At the DFT (r2SCAN) level, In substituting for Zn in Ag2ZnSiS4 [Pc] (1 in 4) shows a net μ_spin per cell of 1 μB and a largest local spin magnetic moment μ_spin of 0.229 μB.

At the MS0 level, a neutral Nb-on-Ir antisite (Nb_Ir) (next to 11 Ir and 1 Nb) in Ir8Nb [#139] (27-atom cell, Nb-rich growth conditions) (remark: doubtful: it includes the strain energy of another functional's geometry) shows a ΔEf of -1.6 eV.

According to DFT-PBEsol, CoCu2O2S2Sr2 [#139] has an average volume per atom of 15 Å³ per atom. Experiment gives it a volume of 15.68 Å³/atom (diffraction).

At the DFT-PBEsol level, the (010) surface of In2MgSr8 [#71] (9.6 Å thin film) shows a workfunction of 2.5 eV.

According to rev-vdW-DF2, the (10-10) surface of Rh3Ti [#194] (9.4 Å thin film) (remark: doubtful: it includes the strain energy of another functional's geometry) has a γ_surf of 2.6 J/m².

According to hybrid DFT (HSE06), the (11-20) surface of LiBeAs [P63mc] (3.8 Å film) has a γ_surf of 0.8 J/m².

At the DFT-PBEsol level, Cu incorporated on the Ni sublattice (Cu_Ni) (site 2 of 2) in Ni3Pt5 [#123] (16.7% Cu doping) shows a unit cell dimension a of 2.714 angstrom, a lattice parameter c of 14.60 angstrom, an average of the 12 shortest interatomic distances from the doping site of 2.647 angstrom and an atomic volume change ΔΩ/Ω0 of 0.350 %.

At the r2SCAN+D3(BJ) level, a neutral native Te interstitial (Te_i) in Mo3S6Te2Ti [#1] (24-atom cell, μi = μi(pure element)) (remark: doubtful: the cells may differ in a second way, such as a distortion that only some of them made, so their differences needn't come from the stated change) shows a ΔEf of 3.0 eV.

According to WC, Ga substituting for Zn in ZnTe [P6422] (1 in 12) has a theoretical energy of the lowest unoccupied state relative to the highest occupied state of 0.000 eV.

At the DFT-PBEsol level, LiNbO3-type ZnGeO3 [R3c] shows a directionally averaged hole effective mass (harmonic mean) of 2.453 mₑ.

At the SevenNet-0 (machine-learned potential) level, Ga3Mg3Ni2Pd [#174] (remark: doubtful: it relaxed to a cell whose proportions differ from the given one's by over 8%) shows an average volume per atom of 16 Å³ per atom.

According to HSE03, the (10-11) surface of Co6Nb2Ta5 [#166] (12.6 Å thin film) has a workfunction of 4.2 eV.